First-principles data

Task: estimate the r²SCAN result for RbKZrF6 (R3).
Answer: calculated VBM–CBM gap 7.86 eV

Q: What does r²SCAN give for Ta2FePtSn2 (P-4m2)?
A: The shear modulus of elasticity is 81 GPa and the Young modulus is 211 GPa.

Task: estimate the r2SCAN+U+rVV10 result for LiVMoCl6 (P312).
Answer: magnetic moment per atom 0.67 μB per atom

Task: estimate the HSE result for Cs2PtI6 (Fm-3m).
Answer: calculated VBM–CBM gap 1.09 eV
As measured, Cs2PtI6 (Fm-3m) has a band gap of 1.3 eV (powder, experimental gap).

Q: What does r²SCAN give for Gd3Co4Zn2Si6 (I4/mmm)?
A: The V/N is 15.6 Å3/atom.

Q: What does DD-r2SCANH with spin-orbit coupling give for orthorhombic MgGeN2?
A: The calculated VBM–CBM gap is 4.90 eV.
Measurements on MgGeN2 (Pna21) find a band gap of 4.28 eV (film, optical transmittance).

Task: estimate the r²SCAN result for AgMnF3 (R3).
Answer: theoretical density 5.35 g/cm³, signed distance to the hull of all other phases (positive above) 105 meV atom⁻¹ and cohesive energy of the solid 3.92 eV/atom

Q: What does r2SCAN+U give for Ca2CrCl6 (C2)?
A: The theoretical density is 1.78 g/cm³ and the signed distance to the hull of all other phases (positive above) is 24 meV atom⁻¹.

Task: estimate the r²SCAN result for K3Cu4Co2S6 (C2/m).
Answer: magnetic moment per atom 0.00 μB per atom

Task: estimate the an optimally tuned hybrid (PBE-based) result for TlInSe2 (I-4m2).
Answer: tuned fraction of short-range exact exchange 26.9 % and position variance ⟨r²⟩ − ⟨r⟩² of the tuning Wannier function 2.79 Å²

Task: estimate the r²SCAN result for LuUAs2 (R-3m).
Answer: magnetic moment per atom 0.00 μB per atom

Task: estimate the r2SCAN+rVV10 result for spinel Y2CdTe4.
Answer: theoretical density 5.41 g/cm³, signed distance to the hull of all other phases (positive above) 20 meV atom⁻¹ and cohesive energy of the solid 4.19 eV/atom

Q: What does HSE give for YAlCO (P63mc)?
A: The calculated min. direct gap is 3.11 eV.

Q: What does r2SCAN+U give for MgMoO3(SeO3) (P213)?
A: The theoretical density is 3.51 g/cm³.

Task: estimate the diffusion Monte Carlo on cohesion (with LDA's fixed nodes) result for double perovskite Pb2MgTeO6 (R-3).
Answer: E_coh (DMC) 4.16 eV/atom

Task: estimate the r²SCAN result for K2MnCl6 (Fm-3m).
Answer: highest magnetic moment on any atom 2.91 μ_B, saturation magnetization 0.00 T and energetic preference for ferromagnetism over the lowest-lying alternative ordering -4 meV per magnetic atom

Q: What does a test of r2SCAN+U's magnetic order (no splitting calculated) give for Fe2TiO5 (C2/c)?
A: The HSE06 mean altermagnetic band splitting is 0.000 eV.

Q: What does r²SCAN give for FeMo3S4 (P-1)?
A: The calculated VBM–CBM gap is 0.47 eV.

Task: estimate the r²SCAN result for Pb2Fe5O10 (C2/m).
Answer: theoretical density 6.93 g/cm³, signed distance to the hull of all other phases (positive above) 33 meV atom⁻¹, cohesive energy of the solid 4.90 eV/atom and electronic DOS g(E_F) 0.31 per eV per atom

Q: What does r²SCAN give for LaPdZn4Si2 (P4/mmm)?
A: The formation energy per atom is -0.46 eV/atom.

Task: estimate the r²SCAN result for CaPtCd2 (Cmcm).
Answer: theoretical density 8.60 g/cm³, signed distance to the hull of all other phases (positive above) -20 meV atom⁻¹, cohesive energy of the solid 3.10 eV/atom and electronic DOS g(E_F) 0.48 per eV per atom

Task: estimate the GGA-PBEsol result for Rh2Pd (P-3m1).
Answer: theoretical density 12.49 g/cm³ and electronic DOS g(E_F) 1.57 per eV per atom

Task: estimate the r²SCAN result for Si2B2O7 (C2).
Answer: magnetic moment per atom 0.00 μB per atom

Q: What does r²SCAN give for MgHfO3 (R-3)?
A: The V/N is 11.5 Å3/atom.